DFT results

Formula & Space group & System & Functional & Remark & Highest-frequency Γ mode without LO–TO splitting [cm^-1] & experiment \\
\hline
cobalt distannide & I4/mcm & [100] axis strained uniaxially by -1.2% & PBEsol & without LO-TO splitting & 232 & - \\
CdHg$_4$Se$_4$Te & I$\bar{4}$m2 & - & MACE-MPA-0 (machine-learned potential) & without LO-TO splitting & 159 & - \\
ordered ZnS$_{0.25}$Se$_{0.75}$ & P$\bar{4}$3m & - & PBEsol & without LO-TO splitting & 287 & - \\
rubidium orthovanadate & I$\bar{4}$2m & - & LDA+U & without LO-TO splitting & 831 & - \\
silicon & C2/m & [100] axis strained uniaxially by -1% & r2SCAN & without LO-TO splitting & 545 & unstrained Si (diamond, Fd-3m): highest zone-centre phonon 519.5 cm⁻¹ (Raman) \\
Ba2CaCdC4O12 & Pm & - & PBEsol & without LO-TO splitting & 1516 & - \\
post-perovskite magnesium metasilicate & - & [010] axis strained uniaxially by -1% & r2SCAN & without LO-TO splitting & 831 & unstrained MgSiO3 (R-3): highest zone-centre phonon 802 cm⁻¹ (powder, 293 K, Raman spectroscopy) \\
MgPdCuSi & F$\bar{4}$3m & - & LDA & without LO-TO splitting & 311 & - \\
Ta2CrMn2Fe & C2/m & - & MACE-MPA-0 (machine-learned potential) & without LO-TO splitting & 340 & - \\
ditantalum silicide & I4/mcm & (110) in-plane biaxial strain of +1.2% & PET-OMAD-S (machine-learned potential) & without LO-TO splitting & 388 & - \\
CdPb$_5$Se$_3$Te$_3$ & P3m1 & - & PET-OMAD-S (machine-learned potential) & without LO-TO splitting & 132 & - \\
Pb3Sn2SeTe4 & R-3m & +1.6% biaxial strain in the (11-20) plane, other dimensions held & HSE06 & without LO-TO splitting & 133 & - \\
BaLiIn$_3$ & I$\bar{4}$m2 & lattice fixed to that of BaZnIn$_3$ & r2SCAN & without LO-TO splitting & 290 & - \\
Sc$_2$Si & P6$_3$/mmc & - & PBEsol & without LO-TO splitting & 328 & - \\
MnCoZn4 & P4/mmm & -3% uniaxial strain along [100] & PBEsol & without LO-TO splitting & 263 & - \\
InGaS3 & Cmc21 & -3% uniaxial strain along [100] & HSE06+D3(BJ) & without LO-TO splitting & 409 & - \\
CdZrCu$_4$ & F$\bar{4}$3m & - & HSE06 & without LO-TO splitting & 298 & - \\
paraguanajuatite (bismuth triselenide) & - & [0001] axis strained uniaxially by -1.5% & PET-OMAD-S+D3(BJ) (machine-learned potential) & without LO-TO splitting & 184 & unstrained Bi2Se3 (R-3m): highest zone-centre phonon 173 cm⁻¹ (Raman) \\
Cd$_2$ZnSe$_3$ & Cc & - & HSE06 & without LO-TO splitting & 204 & - \\
ScIn3GaN5 & R3m & - & PET-MAD-S 1.6 (machine-learned potential) & without LO-TO splitting & 674 & - \\
CdMg$_2$ZnSeTe$_3$ & Amm2 & - & PET-MAD-S 1.6 (machine-learned potential) & without LO-TO splitting & 278 & - \\
InCdGaF6 & P312 & +3.6% biaxial strain in the (0001) plane & r2SCAN & without LO-TO splitting & 493 & - \\
ordered Cd$_{0.5}$Mg$_{0.5}$S & P4/mmm & - & SevenNet-l3i5 (machine-learned potential) & without LO-TO splitting & 247 & - \\
niobium monosulfide & P$\bar{6}$m2 & (10$\bar{1}$0) in-plane biaxial strain of -2% & rev-vdW-DF2 & without LO-TO splitting & 381 & - \\